DFT results

1. titanium dioxide (P2_1/c), lattice parameters set to HfO2 values: PBE0 calculated smallest direct gap 4.913 eV; vs observed: unstrained TiO2 (anatase, I41/amd): smallest direct gap 3.98 eV (experiment quoted from earlier work)
2. LaYTi2O6 (P4/mmm): MACE-MPA-0 (machine-learned potential) shear modulus (Hill average) 77.61 GPa, Young's modulus (Hill average) 207.3 GPa, elastic constant C11 354.5 GPa, elastic constant C12 144.1 GPa, elastic constant C13 133.1 GPa, elastic constant C33 362.4 GPa
3. BeCu2SiC2 (P-6m2): rev-vdW-DF2 volume 10.6 Å³ per atom
4. In3P2Sb (P3m1): GGA-PBEsol lowest optical phonon at the zone centre (negative if imaginary) 32.55 cm⁻¹
5. Ge4OS3 (Pm), uniaxial [010] strain of -2.4%: DFT-LDA calculated band gap 0.83 eV
6. WSn2 (P6_222): LAK calculated band gap 0.38 eV
7. titanium diselenide, free-standing 2D crystal, -0.5% in-plane biaxial strain: GGA-PBEsol density of states within about 0.2 eV of the Fermi level 0.319 states/eV per atom, energy relative to the unstrained cell 0.325 meV/atom, mean in-plane stress, positive in tension -0.369 N/m
8. LuYAl2O6 (Pmma), Pmma site ordering, fraction of unlike pairs = 67%: r²SCAN hole mass (harmonic mean over directions) 1.059 m_e, highest zone-centre vibration of the computed cell 776.4 cm⁻¹, energy relative to the Imm2 order 1.258 meV/atom
9. BaSc2ZrO6 (P4/mmm): PET-OMat-S (machine-learned potential) volume 13.3 Å³ per atom
10. MgCdCo2O4 (Pm): GGA-PBEsol (remark: not the ground state) magnetic moment 0.76 μB per atom
11. 1T-niobium diselenide (P-3m1), -3% equibiaxial strain in (0001), other strain components zero: GFN1-xTB (tight binding) (remark: without LO-TO splitting) highest zone-center phonon 300 cm⁻¹
12. Mg2CdZnO4 (P4mm): HSE06@PBE calculated smallest direct gap 3.193 eV